SrBr2 (Pnma): calculated and measured properties

Volume: calculated: HSE06 hybrid DFT 35.7 Å³/atom; the RPA on the volume (on PBEsol's orbitals) 34.15 Å³/atom; PET-OMat-S (machine-learned potential) 36.39 Å³/atom; r2SCAN meta-GGA 35.16 Å³/atom; GGA-PBE 36.27 Å³/atom; TM 34.01 Å³/atom; r2SCAN+rVV10 34.08 Å³/atom; DFT-LDA 31.68 Å³/atom; GGA-PBEsol 33.76 Å³/atom; PET-OMAD-S+D3(BJ) (machine-learned potential) 31.83 Å³/atom; r2SCAN+D3(BJ) 34.26 Å³/atom | lab: 37.65 Å³/atom (diffraction)